DFT results

With Stillinger-Weber (force field), we obtain for ordered HgS0.75Te0.25 (P3m1) a lowest optical phonon at the zone centre (negative if imaginary) of 31.52 cm⁻¹. Calculations on Ni2Ag3Cu2Ga (Pmmm) (-1% biaxial strain in the (001) plane) with GGA-PBE yield a lattice constant a of 3.782 Å, a lattice constant b of 4.008 Å, a lattice constant c of 7.437 Å, a density of 9.395 g/cm³, a mean distance to the nearest neighbour of 2.627 Å and a shortest distance from Cu to its first shell of neighbours of 2.638 Å. Experimentally, unstrained BiSe (Fm-3m) has a volume of 26.87 Å³/atom (diffraction). Calculations on nevskite (bismuth monoselenide) (+1% biaxial strain in the (0001) plane) with r2SCAN+D3(BJ) yield a volume of 30.2 Å³ per atom. With GGA-PBE, we obtain for a freestanding sheet of Bi2SeTe2 an ionization potential of 5.20 eV. Calculations on HfNbCr2Mo4 (P4/mmm) (+2% uniaxial strain along [001]) with PET-OMat-S (machine-learned potential) yield an energy relative to the unstrained cell of 4.534 meV/atom and a uniaxial stress, positive in tension of 4.600 GPa. With PET-OMat-S (machine-learned potential), we obtain for InGaAlN3 (P3m1) a volume of 12.8 Å³ per atom. With GGA-PBEsol, we obtain for wurtzite InN (P63mc) a lowest optical phonon at the zone centre (negative if imaginary) of 78.84 cm⁻¹. With optB88-vdW, we obtain for ZrSSe (P3m1) (+2.4% uniaxial strain along [11-20]) a lowest optical phonon at the zone centre (negative if imaginary) of 105.9 cm⁻¹. Calculations on Si3H (P-3m1) (-2% biaxial strain in the (0001) plane) with LDA yield a volume of 16.8 Å³ per atom. With LDA, we obtain for HfSnGe2O8 (Cmm2) a formation energy of -2.42 eV per atom. Calculations on MoCo3GeSi3 (R3) (at 4 GPa) with GGA-PBEsol yield a volume of 11.8 Å³ per atom. As measured, PtSe2 (P-3m1) has a volume of 20.18 Å³/atom (diffraction). With LDA, we obtain for CdI2-type platinum(IV) selenide a volume of 19.3 Å³ per atom. Measurements on MoTe2 (P63/mmc) find a volume of 24.96 Å³/atom (diffraction). With rev-vdW-DF2, we obtain for hexagonal molybdenum(IV) telluride a volume of 25.4 Å³ per atom. Calculations on ordered Sc0.75Al0.25N (Pm) (+3% uniaxial strain along [100], other dimensions held) with GGA-PBE yield a mean electron effective mass of 0.75 electron masses. With PET-OMat-S (machine-learned potential), we obtain for TiWIrCu (P4mm) a volume of 14.6 Å³ per atom. Calculations on Ti2CS2 (I4/mmm) (at 4 GPa) with LDA (remark: doubtful) yield a density of states within about 0.2 eV of the Fermi level of 0.290 states/eV per atom. Experiment gives Li4RhH4 (I4/m) c = 4.09 Å (single crystal, single-crystal X-ray precession photographs). With GGA-PBEsol, we obtain for Li4RhH4 (I4/m) (remark: doubtful) a lattice constant c of 4.073 Å. With revPBE, we obtain for VMoN2 (P-3m1) a volume of 9.5 Å³ per atom. With Tersoff (force field), we obtain for wurtzite Si0.5Ge0.5 (+1.2% biaxial strain in the (0001) plane) a volume of 21.7 Å³ per atom. With r²SCAN, we obtain for LaAl2Ge2 (P-3m1) a density of states within about 0.2 eV of the Fermi level of 0.348 states/eV per atom. Calculations on a freestanding sheet of HgSbSeS2 (+3.2% biaxial strain in its plane) with PBE+D3(BJ) yield an energy relative to the unstrained cell of 7.800 meV/atom and a mean in-plane stress, positive in tension of 0.988 N/m. With MACE-MPA-0 (machine-learned potential), we obtain for ordered Cd0.5Zn0.5S0.5Se0.5 (P3m1) (+3% biaxial strain in the (11-20) plane) an energy relative to the unstrained cell of 12.30 meV/atom and a mean in-plane stress, positive in tension of 2.581 GPa. Calculations on InCuO (P2/c) (+3% uniaxial strain along [100]) with MACE-MPA-0 (machine-learned potential) (remark: doubtful: it relaxed to a cell whose proportions differ from the given one's by over 8%) yield a volume of 18.5 Å³ per atom. With GGA-PBE, we obtain for ordered Sn0.5Si0.5C (P3m1) a calculated smallest direct gap of 1.850 eV. With PBE+D3(BJ), we obtain for TiSn3S5Se3 (P3m1) (+2.4% uniaxial strain along [1-100]) a lattice constant a of 3.718 Å, a lattice constant c of 23.29 Å, a density of 4.841 g/cm³, a shortest distance from Sn to its first shell of neighbours of 2.575 Å, a longest distance from Sn to its first shell of neighbours of 2.701 Å and a mean transverse strain of -0.611 %. Experimentally, unstrained SrSe (NaCl structure, Fm-3m) has a band gap of 3.81 eV (2 K, indirect, X-Gamma). With GW (G₀W₀@PBEsol), we obtain for SrSe (strontium monoselenide) (Fm-3m) (on the lattice of CaSe) a calculated band gap of 2.99 eV. Calculations on CuZnTe2 (Pmc21) with AM05 yield a density of states within about 0.2 eV of the Fermi level of 0.578 states/eV per atom. Measurements on AgInS2 (chalcopyrite, I-42d) find a band gap of 1.87 eV (300 K). With HSE06@PBE, we obtain for AgInS2 (P-4m2) a calculated band gap of 1.25 eV. Experimentally, W0.5Mo0.5Se2 (monolayer, P63/mmc) has an optical gap of 1.65 eV (monolayer, 12 K, photoluminescence). With PBE0@PBE, we obtain for ordered W0.5Mo0.5Se2 (P-3m1) a calculated band gap of 1.85 eV. With GGA-PBEsol, we obtain for Au3Cu5Sn8 (Pm) a volume of 19.9 Å³ per atom. Calculations on TaW3Si8 (Pmmm) with GGA-PBE yield a lattice constant a of 3.240 Å, a lattice constant b of 6.489 Å, a lattice constant c of 7.952 Å, a density of 9.508 g/cm³, a mean distance to the nearest neighbour of 2.633 Å and a shortest distance from W to its first shell of neighbours of 2.635 Å. With PET-OMAD-S+D3(BJ) (machine-learned potential), we obtain for Bi3AlO6 (R3) (+3% biaxial strain in the (0001) plane, other dimensions held) an energy relative to the unstrained cell of 23.98 meV/atom and a mean in-plane stress, positive in tension of 8.563 GPa.